DFT results

r2SCAN+rVV10 predicts that ScInZr2S6 in P63/mcm has a calculated smallest valence-to-conduction band separation at the same k-point of 1.14 eV. r²SCAN gives NaAg3Bi2O6 in C2/c an electronic contribution to the dielectric constant from r2SCAN of 6.19. HSE06 predicts that SrSnF6 in R-3 has a calculated smallest valence-to-conduction band separation at the same k-point of 8.08 eV. r2SCAN+rVV10 gives Cu2GaAlS4 in I-4 a theoretical density of 4.00 g/cc, a ΔE vs. competing phases of 1 meV/atom and an E_coh of 4.26 eV per atom. PBE predicts that K2PtAs2 in Cmcm has a ΔH_f of -0.51 eV per atom. r²SCAN gives K3Bi2O2F5 in Cmcm (no spin) a calculated smallest valence-to-conduction band separation at the same k-point of 4.19 eV. PBE gives Li9CuO2(O2)4 in C2/m a magnetic moment per atom of 0.00 μB/atom. r2SCAN+rVV10 predicts that LiAgB2O4 in P-1 has a V/N of 10.4 Å3/atom. r2SCAN+rVV10 gives K4Ru3Cl12 in R-3m a ΔH_f of -1.46 eV per atom. r²SCAN predicts that Pb2HgCrO6 in P-1 (no spin) has a calculated smallest valence-to-conduction band separation at the same k-point of 2.12 eV. HSE06 predicts that SiO2 in I-42d has a calculated smallest valence-to-conduction band separation at the same k-point of 7.47 eV. In the lab, SiO2 (P42/mnm) shows an optical gap of 8.75 eV (single crystal, 290 K, optical absorption threshold). r2SCAN+D4 predicts that MoBr3 in Pmmn has a magnetic moment per atom of 0.00 μB/atom. an optimally tuned hybrid (PBE-based, with a spin-orbit correction) gives LiSnF3 in R3m a calculated E_g^dir − E_g (optimally tuned hybrid) of 0.32 eV. r2SCAN+rVV10 predicts that KFeSe2 in I-42d has a V/N of 27.9 Å3/atom. r²SCAN gives MgNi2P in Pnma a V/N of 12.6 Å3/atom. PBEsol gives Sc3Ti2Sb3 in P63/mcm a theoretical density of 6.10 g/cc and a DOS at E_F of 0.54 per eV per atom. r²SCAN gives Na3ZnO(PO4) in P21/c a ΔH_f of -2.18 eV per atom. r²SCAN predicts that Mn3Co6Sn2As in I4/mmm has a V/N of 12.7 Å3/atom. r2SCAN+rVV10 gives NiAlO3 in R3 a theoretical density of 5.10 g/cc, a ΔE vs. competing phases of 13 meV/atom and an E_coh of 5.67 eV per atom. r²SCAN gives Zr3Cu4Si6 in I4/mmm a ΔH_f of -0.54 eV per atom. r²SCAN predicts that HfTaWB6 in P-6m2 has a ΔH_f of -0.60 eV per atom. r2SCAN+U predicts that KLiNi2O4 in P21/c has a ΔH_f of -1.34 eV per atom. r²SCAN gives Th3CoIr2Ga3 in P-62m (no spin) a V/N of 20.0 Å3/atom. r2SCAN+U gives MnReCl6 in R-3 a calculated smallest valence-to-conduction band separation at the same k-point of 2.32 eV. r²SCAN predicts that RbNaP2O6 in C2 has a theoretical density of 2.83 g/cc, a ΔE vs. competing phases of 20 meV/atom and an E_coh of 4.96 eV per atom. r2SCAN+U gives NaVSi2O6 in Pbcn a V/N of 10.7 Å3/atom. As measured, NaVSi2O6 (C2/c) has a volume of 10.67 Å³/atom (diffraction). PBE gives hexagonal GdCl3 a theoretical density of 4.33 g/cc, a ΔE vs. competing phases of 34 meV/atom and an E_coh of 4.29 eV per atom. In the lab, GdCl3 (P63/m) shows a density of 4.52 g/cm³ (hexagonal, 273 K). r²SCAN predicts that Lu5MoBi3 in P63/mcm has a V/N of 25.3 Å3/atom. r2SCAN+rVV10 predicts that HfZrO2S2 in P21 has a calculated energy band gap of 2.90 eV. r2SCAN+U predicts that Ba2Co2O5 in C2/c has an E(lowest non-FM order) − E(FM) of -268 meV per magnetic atom. r2SCAN+U gives ZnFeO2 in Fdd2 a V/N of 12.1 Å3/atom. r2SCAN+rVV10 predicts that CuReO4 in C2/c has a V/N of 11.7 Å3/atom.